Computed values

Compound  Space group  Case  Functional  Remark  Volume [Å³ per atom]  experimental value
SnPbSi4Ge6  No. 6  (010) biaxial strain, ε = -3%  GGA-PBE  -  23.8  -
In2ZnF4  No. 139  -  r²SCAN  -  16.8  -
Ta2Nb2CN3  No. 139  (001) biaxial strain, ε = +3%  GGA-PBEsol  -  11.1  -
Li2Ca4HgCd  R-3m  -  PET-MAD-S 1.6 (machine-learned potential)  -  28.0  -
Sn3Se2  P21/m  -  MACE-MPA-0 (machine-learned potential)  doubtful: it relaxed to a cell whose proportions differ from the given one's by over 8%  30.1  -
8H-SiC  P63mc  -0.8% biaxial strain in the (0001) plane  GGA-PBE  -  10.4  unstrained SiC (8-layer polytype, P63mc): volume 10.34 Å³/atom (diffraction)
Na2CsScF6  No. 87  -  GGA-PBEsol  -  18.3  -
NaLiBa2As2  No. 189  -  GGA-PBE  -  29.6  -
NbZr3O8  No. 115  -  SevenNet-0 (machine-learned potential)  -  11.6  -
K4GaTaCl12  R-3m  -  GGA-PBEsol  -  27.1  -
TaAl5  No. 182  -  RPBE  -  16.7  -
Ta2TiVC4  C2/m  -  GGA-PBEsol  -  10.2  -